Simulation summary

According to PBEsol, B2MnO6V in R-3 has a cell length a of 4.630 angstrom, a cell length c of 14.46 angstrom, a calculated density of 4.149 g cm⁻³, a ⟨d_NN⟩ of 1.512 angstrom, a d_min(B–first shell) of 1.383 angstrom and a distance from B to its farthest first-shell neighbor of 1.383 angstrom.
At the PBE+D3(BJ) level, BiSbSeTe2 in Cm (under biaxial strain of +1.5% in the (001) plane) shows a distance from Se to its farthest first-shell neighbor of 3.115 angstrom and an out-of-plane strain normal to (001) of -1.192 %.
At the r2SCAN level, smithsonite (ZnCO3) in R-3c (+1.6% biaxial strain in the (0001) plane) shows a lowest optical phonon frequency at Γ (imaginary shown as negative) of 147.4 cm-1, a ⟨ε_∞⟩ of 3.245, a long-wavelength index of refraction (isotropic average) of 1.801 and an optical birefringence (extraordinary minus ordinary) of -0.239. Experimentally, unstrained ZnCO3 (R-3c) has a refractive index of 1.7. Experimentally, unstrained ZnCO3 (smithsonite, R-3c) has a size of the birefringence of 0.227 (at 589 nm).
At the Tersoff (force field) level, SiGe in P3m1 shows an elastic stiffness coefficient c44 of 51.35 GPa.
At the PBE level, InSb-IV in Cmcm shows an average volume per atom of 29.9 Å³/atom. Measurements on InSb (F-43m) find a volume of 34.12 Å³/atom (diffraction).
According to PET-OMat-S (machine-learned potential), Mo5W in P2/m (-1% uniaxial deformation along [100]) has a strain energy E_s of 1.334 meV/atom and a longitudinal stress in uniaxial tension (+) or compression (−) of -2.775 GPa.
According to PET-OMAD-S (machine-learned potential), Ge3HfSi2 in Cm (remark: without LO-TO splitting) has a highest optical phonon frequency at Γ of 423 cm-1.
According to PBEsol, Al2N3Y in Cmc21 has an electron effective mass of 0.59 mₑ.
At the PET-OMat-S (machine-learned potential) level, L12 GeNi3 in Pm-3m shows a formation energy from the elements of -0.28 eV atom⁻¹. In experiments on GeNi3 (Pm-3m), the formation enthalpy is -117 kJ/mol.
According to PBEsol, HgMgS3Zn in P3m1 has an electron effective mass of 0.13 mₑ.
At the rev-vdW-DF2 level, HgSe2Sn in P-6m2 shows an electronic DOS in a window of about ±0.2 eV centered on the Fermi energy of 0.194 states/eV per atom.
According to PBEsol, GeO6Ti2 in C222 has a cell length a of 5.659 angstrom, a lattice constant b of 9.686 angstrom, a cell length c of 6.174 angstrom, a calculated density of 2.594 g cm⁻³, a ⟨d_NN⟩ of 1.770 angstrom and a d_min(Ge–first shell) of 1.743 angstrom.
According to PBEsol, ordered In0.25Ga0.25Al0.5Sb in P3m1 (P3m1 ordering, 10% unlike pairs) has an energy relative to the P3m1 ordering with 20% unlike pairs of -1.037 meV/atom.
According to PBEsol, CuN2RbTi in P-4m2 has a cell length a of 3.564 angstrom, a cell length c of 6.416 angstrom, a calculated density of 4.583 g cm⁻³ and a ⟨d_NN⟩ of 2.186 angstrom.
According to PBE, NbO6RuSr2 in I4/m has an average volume per atom of 12.8 Å³/atom.
According to PBEsol, alpha-N4Si3 in P31c (under biaxial strain of +2% in the (0001) plane) has a calculated lowest direct bandgap of 4.203 eV. When unstrained N4Si3 (P31c) is measured, the optical gap is 5.6 eV (powder, diffuse reflectance edge).
At the LDA (VWN) level, OSn in Pmn21 (under biaxial strain of -3% in the (010) plane) shows an electron effective mass of 0.31 mₑ.
According to r2SCAN, a 2D sheet of ordered Sn0.5Si0.5SSe (in-plane strain: +1.5%, biaxial) (remark: doubtful) has an ionisation energy of 6.46 eV.
At the r²SCAN+D3(BJ) level, Mg2Cd2HgSe5 in P3m1 shows a calculated bandgap of 0.60 eV.
According to WC, Na2Mn3VO8 in R-3m (at 8 GPa) has a calculated bandgap of 0.00 eV.
According to PBE, ZnSnN2 in P-4m2 has a cell length a of 3.416 angstrom, a cell length c of 4.769 angstrom, a calculated density of 6.328 g cm⁻³ and a ⟨d_NN⟩ of 2.076 angstrom.
According to PET-OMat-S (machine-learned potential), ordered Mg0.5Hg0.5WO4 in P2 has an incompressibility of 116 GPa.
At the PET-OMat-S (machine-learned potential) level, Fe6Ge4Li in R-3m (under biaxial strain of -0.75% in the (0001) plane) shows an average volume per atom of 12.8 Å³/atom. In the lab, unstrained Fe6Ge4Li (R-3m) shows a volume of 13.13 Å³/atom (diffraction).
According to r2SCAN, rhombohedral Bi2Te3 in R-3m has a formation energy from the elements of 0.04 eV atom⁻¹. Measurements on it find a formation enthalpy of -79.21 kJ/mol (powder, 298 K, EMF of concentration cells).